Calculations on CsHfIO6 in No. 74 with r2SCAN+rVV10 (remark: without LO-TO splitting) yield a highest zone-center phonon of 866 cm⁻¹.
With r2SCAN+rVV10, we obtain for AgClSb2Se3 in No. 12 (remark: without LO-TO splitting) a highest zone-center phonon of 238 cm⁻¹.
Calculations on BBeF5 in No. 9 with r2SCAN+rVV10 (remark: without LO-TO splitting) yield a highest zone-center phonon of 1331 cm⁻¹.
Calculations on ClLi4N in No. 166 with r2SCAN (remark: without LO-TO splitting) yield a highest zone-center phonon of 621 cm⁻¹.
With r2SCAN+rVV10, we obtain for Cs2I6Ni in No. 139 (remark: without LO-TO splitting) a highest zone-center phonon of 245 cm⁻¹.
Calculations on BiCl2F in No. 11 with r2SCAN+rVV10 (remark: without LO-TO splitting) yield a highest zone-center phonon of 318 cm⁻¹.
With r2SCAN, we obtain for NbO6TiY in No. 14 (remark: without LO-TO splitting) a highest zone-center phonon of 864 cm⁻¹.
Calculations on AgCa2LaS4 in No. 65 with r2SCAN (remark: without LO-TO splitting) yield a highest zone-center phonon of 273 cm⁻¹.
With r2SCAN+rVV10, we obtain for kesterite Cu2ZnGeS4 in I-4 (remark: without LO-TO splitting) a highest zone-center phonon of 373 cm⁻¹.
Calculations on ordered Na0.5Li0.5I in No. 122 with r2SCAN (remark: without LO-TO splitting) yield a highest zone-center phonon of 286 cm⁻¹.
Calculations on Tl2PdCl4 in P4/mmm with r2SCAN+rVV10 (remark: without LO-TO splitting) yield a highest zone-center phonon of 317 cm⁻¹. In the lab, it shows a highest zone-centre phonon of 325.5 cm⁻¹ (powder, far-infrared absorption).
With r2SCAN, we obtain for trirutile-type Al2O6Te (remark: without LO-TO splitting) a highest zone-center phonon of 829 cm⁻¹.
Calculations on Na4S4Sn in No. 114 with r2SCAN+rVV10 (remark: without LO-TO splitting) yield a highest zone-center phonon of 349 cm⁻¹.
With r2SCAN, we obtain for AlC2LiN4 in No. 12 (remark: without LO-TO splitting) a highest zone-center phonon of 2173 cm⁻¹.
With r2SCAN, we obtain for CsTaF6 in R-3 (remark: without LO-TO splitting) a highest zone-center phonon of 684 cm⁻¹.
With r2SCAN+rVV10, we obtain for Ga2NiSe4 in No. 87 (remark: without LO-TO splitting) a highest zone-center phonon of 290 cm⁻¹.